hybrid DFT (HSE06) gives half-Heusler IrHfAs a calculated bandgap of 0.38 eV.
hybrid DFT (HSE06) predicts that SrCl2 (strontium dichloride) in P4_2/mnm, no. 136 has a calculated bandgap of 6.62 eV. In the lab, SrCl2 (Fm-3m) shows a band gap of 7.5 eV (Cl K and L2).
DFT (r2SCAN) gives SrCaMg4Al2Sn2 in Amm2 a calculated bandgap of 0.00 eV.
hybrid DFT (HSE06) predicts that Li2Tl2STe3 in C2 has a calculated bandgap of 1.29 eV.
hybrid DFT (HSE06) predicts that W3RuCN3 in P-6m2, no. 187 has a calculated bandgap of 0.00 eV.
rMS-RPBEl gives Al4AuPt in P4/mmm, no. 123 a calculated bandgap of 0.00 eV.
DFT (LDA) gives InLa2Si in Fm-3m, no. 225 (in the unit cell of La2InGa) a calculated bandgap of 0.00 eV.
HSE12 predicts that Zr3S2Te4 in P3m1 has a calculated bandgap of 0.00 eV.
r2SCAN+D3(BJ) gives OF2 in I41/amd a calculated bandgap of 3.70 eV.
hybrid DFT (HSE06) gives FeNbP in F-43m, no. 216 (in the unit cell of NbFeAs) a calculated bandgap of 1.33 eV.
DFT (r2SCAN) gives CaCd3 in Pm-3m (on the lattice of CaIn3) a calculated bandgap of 0.00 eV.
M05-2X gives ZnK2RbCsP2 in R3m, no. 160 a calculated bandgap of 2.96 eV.
PBEsol+D3(BJ) predicts that MgZnO2 in Pmmn (at 12 GPa) has a calculated bandgap of 2.74 eV. As measured, Mg0.5Zn0.5O (alloy) has a band gap of 4.5 eV (film).
revPBE0 predicts that SrPdH6 in R-3m (-0.75% uniaxial strain along [0001]) has a calculated bandgap of 3.48 eV.
DFT (r2SCAN) gives ThLi2GeSe3S in Pm, no. 6 a calculated bandgap of 1.47 eV.
HSEsol gives In3CuP2Se2 in P-4m2, no. 115 a calculated bandgap of 0.78 eV.